Simulation summary

When VN (Fm-3m) is measured, the work function is 3.56 eV. When the (110) face of vanadium nitride (space group F$\bar{4}$3m, no. 216) (7.7-Å-thick slab) is calculated with r2SCAN+rVV10, the workfunction is 4.50 eV.

We ran PW91 on a substitutional Sb impurity at the Te site (site 2 of 2) in a sheet of ordered GeTe$_{0.75}$Se$_{0.25}$ (doped with 8.33% antimony) (remark: doubtful) and found that its workfunction is 4.52 eV.

When an atomically thin sheet of PdNb$_{2}$S$_{3}$Se$_{3}$ is calculated with r2SCAN (remark: doubtful), the workfunction is 5.49 eV.

We ran PBE+D3(BJ) on a sheet of Bi2Te3-type In2Te3 (space group R-3m) (2 layers) and found that its workfunction is 5.18 eV.

When the (111) face of L12 LaPb$_{3}$ (5.7-Å-thick slab) is calculated with revPBE, the workfunction is 3.17 eV.

We ran PBEsol on the (11$\bar{2}$0) face of intermetallic CoAg$_{2}$Sn$_{2}$ (space group P$\bar{6}$m2, no. 187) (8.8-Å-thick slab) and found that its workfunction is 4.49 eV.

We ran PBEsol on the (010) face of intermetallic Ti$_{2}$TaMo$_{3}$ (space group Cmmm, no. 65) (4.6-Å-thick slab) and found that its workfunction is 4.67 eV.

In the lab, NbSe2 (P63/mmc) shows a work function of 5.9 eV. We ran PBEsol on an atomically thin sheet of niobium diselenide (space group P6$_{3}$/mmc, no. 194) (1-layer) and found that its workfunction is 5.54 eV.

When the (10$\bar{1}$0) face of CrMn$_{3}$Te$_{4}$ (chromium manganese telluride) (space group P$\bar{3}$m1, no. 164) (10.7-Å-thick slab) is calculated with PBE (remark: not the ground state), the workfunction is 4.53 eV.

When an atomically thin sheet of NdLaBr$_{4}$ (neodymium lanthanum bromide) (space group C2/m, no. 12) (1-layer) is calculated with PBE+D3(BJ), the workfunction is 3.88 eV.

We ran PBEsol on the (11$\bar{2}$0) face of ordered Ta$_{0.5}$Nb$_{0.5}$C (space group P$\bar{6}$m2, no. 187) (11.0-Å-thick slab) and found that its workfunction is 3.98 eV.

We ran PBE on the (100) face of WTi$_{5}$C$_{6}$ (tungsten titanium carbide) (space group C2/m, no. 12) (6.4-Å-thick slab) and found that its workfunction is 4.04 eV.